We ran OFR2 on MgGeO3 [P21/m] (at 3 GPa) and found that its calculated energy gap is 3.4 eV. Measurements on MgGeO3 (Pbca) at ambient pressure find an optical gap of 5.68 eV (polycrystal, 295 K, diffuse reflectance).